DFT results

compound; space group; system; method; remark; result; expt.
rhombohedral BN; -; -; r2SCAN+rVV10; without LO-TO splitting; ω_max(Γ) 1364 cm-1; highest zone-centre phonon = 1366 cm⁻¹ (rhombohedral, ABC stacking, powder, Raman spectroscopy)
Cu3Ta; Pm-3m, cubic; -; EAM (force field); -; volume per atom 12.5 A^3/atom; -
ZnTa2O6; P42/mnm; +1.5% uniaxial strain along [001]; GGA-PBEsol; without LO-TO splitting; ω_max(Γ) 874 cm-1; -
ordered InAs0.25P0.75; Pm-3m, cubic; uniaxial [110] strain of -2%; GGA-PBEsol; -; lowest optical phonon frequency at Γ (imaginary shown as negative) 36.07 cm-1; -
SnCaF6; Fm-3m, cubic; -; DFT-LDA; -; "lowest optical phonon frequency at Γ (imaginary shown as negative) -26.60 cm-1; mean electronic dielectric constant ε∞ 1.958; directionally averaged long-wavelength refractive index 1.399; Δn (ne − no) 0.000"; -
InNi6Mo; P4/mmm, tetragonal; -; HSE; doubtful: it includes the strain energy of another functional's geometry; formation energy from the elements 0.04 eV per atom; -
Mo2ZrO8; C2/c, monoclinic; uniaxial [100] strain of +2%; evGW@r2SCAN; -; computed Eg (direct) 5.300 eV; -
ThSrF6; Fm-3m, cubic; -; r²SCAN; without LO-TO splitting; ω_max(Γ) 560 cm-1; -
SnIn4O8; C2/m, monoclinic; uniaxial [001] strain of -0.8%; GGA-PBEsol; doubtful; static relative permittivity 11.3; -
Pd4Mo; I4/m, tetragonal; (001) in-plane biaxial strain of +3%; HSE; without LO-TO splitting; ω_max(Γ) 212 cm-1; -
ordered SnS1.25Se0.75; Pm, monoclinic; -; r2SCAN+D3(BJ); doubtful; electron effective mass 0.39 m₀; -
WInO4; Cmmm; +3% biaxial strain in the (001) plane; TPSS; -; volume per atom 12.8 A^3/atom; -
Ni2Ta5; I4/mmm, tetragonal; -; SevenNet-0 (machine-learned potential); -; formation energy from the elements -0.15 eV per atom; -
ordered Cd0.6Mg0.4S0.8Se0.2; R3m, rhombohedral; -; HSE; -; "mass density 3.935 g/cc; average nearest-neighbor distance 2.507 angstrom; unit cell dimension a 4.135 angstrom; c 50.70 angstrom; mean Mg-site bond distance (CN = 4) 2.485 angstrom"; -
BiInOTe; Cmme, orthorhombic; under an applied pressure of 1.5 GPa; HSE; -; volume per atom 23.7 A^3/atom; -
ZnCa2O3; Immm, orthorhombic; -; r2SCAN0; -; volume per atom 12.7 A^3/atom; -